crystal & symmetry & case & experimental value & functional & result \\
\hline
Ba1 Co2 Ge2(001) surface & I4/mmm & alternate slab termination, spin-restricted & - & r²SCAN & surface energy 1.04 J/m2 \\
CuI with Na impurities at 10^15 cm⁻³, grown at 200 °C under conditions corresponding to 0.8 on a scale from anion-poor (0) to anion-rich (1) & - & - & - & VASP (PBEsol with hybrid band edges) & log10 of the holes per cm³ 18.71; log10 of the compensating charge per cm³ 16.36; log10 of the solubility per cm³ 15.68; supersaturation -0.0641 eV \\
AlInAsSb on AlGa3Sb4 at +0% strain, cation first & - & - & - & PBEsol & size of the barrier's strain 0.225 % \\
Co3AlO6 & R3 & - & - & HSE06 & computed least direct gap 3.95 eV \\
CaScRh2 & Fm-3m & (110) surface & - & PBE & work function 3.39 eV \\
ordered Ga$_{0.8}$Al$_{0.2}$As & I-4 & - & - & the study of doping limits (r²SCAN+rVV10, against HSE06's band edges) & n-type doping limit below the conduction-band bottom -0.05 eV; p-type doping limit above the valence-band top -0.65 eV \\
Ni2 Si2 U1 & I4/mmm & - & - & r²SCAN & density 9.15 g/cm³; energy above competing phases -94 meV/atom; cohesive energy 5.52 eV/atom; states at Fermi level 0.56 per eV per atom \\
lithium orthovanadate & Pmn2$_1$ & - & optical gap 3.87 eV (single crystal, UV-visible transmission edge) & HSE06 & computed least direct gap 5.81 eV \\
F1 O4 Rb3 W1 & I4/mcm & - & - & r²SCAN & volume 20.2 Å³/atom \\
barium oxide & P6$_3$/mmc & - & - & r²SCAN & mean surface energy of the equilibrium shape 0.67 J/m²; flatness of the equilibrium shape 1; elongation of the equilibrium shape 1.2; sphericity of the equilibrium shape 0.95; formation energy of a 5 nm particle -2.637 eV per atom \\
3R-copper scandium oxide & - & - & optical gap 3.88 eV (3-layer polytype, powder, UV-vis absorption spectra) & HSE06 & computed band gap 3.60 eV \\
CsScF3 & R-3m & (10-11) surface & - & r²SCAN+rVV10 & work function 1.71 eV \\
GaP with Mg impurities at 10^17.05 cm⁻³, grown at 850 °C under conditions corresponding to 0.55 on a scale from anion-poor (0) to anion-rich (1) & - & - & - & HSE (33% exact exchange) defect energies in mass action & log10 of the holes per cm³ 17.03; log10 of the compensating charge per cm³ 12.04 \\
Ba1 O7 P2 Sr1 & Cmc2$_1$ & - & - & r²SCAN+rVV10 & volume 14.5 Å³/atom \\
Se6 Tc3 Tl2 & C2/c & - & - & r²SCAN & energy of formation -0.60 eV/atom \\
Ba1 Bi1 Cu1 & P6$_3$/mmc & compare: mixture & - & BEEF-vdW & formation energy in BEEF-vdW -0.587 eV per atom; spread of the formation energy over BEEF-vdW's ensemble 0.130 eV per atom; spread of the energy above the mixture of its competing phases 52 meV per atom; share of the ensemble in which it lies below the mixture of its competing phases 40 % \\